DFT results

Task: estimate the DFT-HSE06 result for tetragonal silver aluminum selenide (AgAlSe2) [P-4m2, No. 115].
Answer: theoretical bandgap 1.83 eV
In experiments on AgAlSe2 (chalcopyrite, I-42d), the band gap is 2.55 eV.

Task: estimate the DFT-HSE06 result for cubic LuIn3 [Pm-3m, No. 221].
Answer: theoretical bandgap 0.00 eV
In experiments on it, the band gap is 0 eV (a metal, no gap).

Task: estimate the GFN1-xTB (tight binding) result for rhombohedral Pb4MgSe4Te [R3m, No. 160].
Answer: Hill shear modulus 28.28 GPa, Hill Young's modulus EH 75.41 GPa, VRH Poisson's ratio 0.334, longitudinal acoustic velocity (polycrystalline average) 3.655 km/s, transverse elastic wave velocity in the polycrystal 1.827 km/s and Debye temperature from elastic constants 207.5 K

Task: estimate the r2SCAN+D3(BJ) result for C6H2B2Cl2O4 [P-1].
Answer: longest B–neighbour distance in the first coordination sphere 1.380 Å

Q: What does DFT-r2SCAN give for Ni5Si [Pmmn] (spins ferromagnetic)?
A: The theoretical bandgap is 0.00 eV.

Q: What does r2SCAN+D3(BJ)-ATM give for orthorhombic C2H6ISb [Pbca, No. 61]?
A: The theoretical lowest direct band-gap energy E_dir is 2.791 eV.

Q: What does DFT-HSE06 give for orthorhombic CsRbCu4As2 [Pmm2, No. 25] (remark: doubtful: it includes the strain energy of another functional's geometry)?
A: The heat of formation is -0.24 eV/atom.

Task: estimate the DFT-PBEsol result for tetragonal TiCoCu [I4mm, No. 107] (+2.4% (001) biaxial strain, out-of-plane dimension fixed).
Answer: average nearest-neighbor distance 2.529 Å, shortest bond length from Ti to its first coordination sphere 2.503 Å and longest Ti–neighbour distance in the first coordination sphere 3.106 Å

Task: estimate the PET-OMat-S (machine-learned potential) result for zinc metasilicate ilmenite.
Answer: Hill shear modulus 60.14 GPa, Hill Young's modulus EH 162.5 GPa, elastic tensor component C11 400.1 GPa, elastic tensor component C12 147.0 GPa, elastic tensor component C13 79.96 GPa and elastic tensor component C33 271.4 GPa

Q: What does DFT-PBEsol give for tetragonal Li2AlBSe4 [I-4, No. 82]?
A: The Debye temperature from elastic constants is 286.2 K.

Q: What does DFT-HSE06 give for V2N [P42/mnm]?
A: The density of electronic states g(E) within roughly 0.2 eV on either side of the Fermi level is 0.590 states/eV per atom.

Q: What does GFN1-xTB (tight binding) give for orthorhombic InAl7N2P6 [Pmm2, No. 25] ([010] axis strained uniaxially by +2.4%)?
A: The mean atomic volume is 20.2 Å3/atom.

Q: What does DFT-r2SCAN give for Sn2Ge3STe4 [C2/m] (remark: doubtful: the gap is so narrow that the bands may be inverted)?
A: The CBM effective mass is 0.08 m0.

Task: estimate the DD-RSH-CAM result for C6H9N3S2 [P21] (at 1 GPa).
Answer: theoretical lowest direct band-gap energy E_dir 4.050 eV

Task: estimate the rVV10 result for triclinic C18H12BrN3O3 [P-1, No. 2].
Answer: mean atomic volume 10.1 Å3/atom

Q: What does DFT-HSE06 give for hexagonal Pt2Zn4AlSi [P-6m2, No. 187]?
A: The density of electronic states g(E) within roughly 0.2 eV on either side of the Fermi level is 0.120 states/eV per atom.

Q: What does DFT-r2SCAN give for trigonal Ni3Ag6Sn2Bi [P3m1, No. 156]?
A: The density of electronic states g(E) within roughly 0.4 eV on either side of the Fermi level is 0.415 states/eV per atom.

Task: estimate the DFT-r2SCAN result for monoclinic VSi4C4Sn [Cm, No. 8].
Answer: magnetization M 0.10 μ_B/atom

Task: estimate the rSCAN result for tetragonal In2Sb4O8BrCl [I4/mmm, No. 139].
Answer: mean atomic volume 15.4 Å3/atom

Q: What does PET-OMat-S (machine-learned potential) give for Au5Al3 [Cmmm] (remark: doubtful: it relaxed to a cell whose proportions differ from the given one's by over 8%)?
A: The mean atomic volume is 16.9 Å3/atom.

Q: What does DFT-r2SCAN give for orthorhombic TaRhCu2 [Pmmn, No. 59] (constrained to the TaNiCu2 lattice)?
A: The density of electronic states g(E) within roughly 0.2 eV on either side of the Fermi level is 0.537 states/eV per atom.

Task: estimate the DFT-PBEsol result for tetragonal Hg2CdSTe2 [I-4m2, No. 119] (remark: without LO-TO splitting).
Answer: maximum zone-center phonon frequency (no LO-TO splitting) 215 cm⁻¹

Q: What does BEEF-vdW give for tetragonal Co3Au3Sn2 [P-4m2, No. 115] (remark: doubtful)?
A: The magnetization M is 0.02 μ_B/atom.

Task: estimate the PET-OMAD-S (machine-learned potential) result for Cd2SnSe3S [Cc].
Answer: Hill shear modulus 11.88 GPa, Hill Young's modulus EH 30.84 GPa, highest phonon frequency at q = 0 for the cell used in the calculation 326.2 cm⁻¹, energy relative to the P1 ordering 67.92 meV/atom, VRH Poisson's ratio 0.298 and longitudinal acoustic velocity (polycrystalline average) 2.795 km/s

Q: What does DFT-r2SCAN give for rhombohedral Ga7N3As4 [R3m, No. 160] (4 GPa)?
A: The density of electronic states g(E) within roughly 0.4 eV on either side of the Fermi level is 0.054 states/eV per atom.

Q: What does DFT-PBEsol give for SrEu4Mg [P4/mmm] (on the lattice of SrCa4Mg)?
A: The average nearest-neighbor distance is 3.632 Å and the mean bond length between the Eu site and its 13 nearest neighbours is 3.857 Å.

Task: estimate the DFT-r2SCAN result for D022 TaPd3 [I4/mmm, No. 139] (-0.5% equibiaxial strain in (110)).
Answer: out-of-plane strain normal to (110) 0.404 %

Task: estimate the DFT-HSE06 result for monoclinic Ga2ScAl3N4P2 [Cm, No. 8] (+2% equibiaxial strain in (001)).
Answer: mean atomic volume 14.7 Å3/atom

Task: estimate the r2SCAN+D3(BJ) result for C2N2Te3 [Pnma] (+3.6% biaxial strain in the (100) plane, other dimensions held).
Answer: theoretical bandgap 1.82 eV

Task: estimate the DFT-HSE06 result for tetragonal Pb3Be2S5 [I4/mmm, No. 139].
Answer: theoretical bandgap 1.08 eV

Task: estimate the MS1 result for triclinic SnC2N2Se2 [P-1, No. 2] (1 GPa).
Answer: CBM effective mass 1.30 m0

Task: estimate the DFT-r2SCAN result for Nb3Ru4Zn [R-3m].
Answer: heat of formation -0.37 eV/atom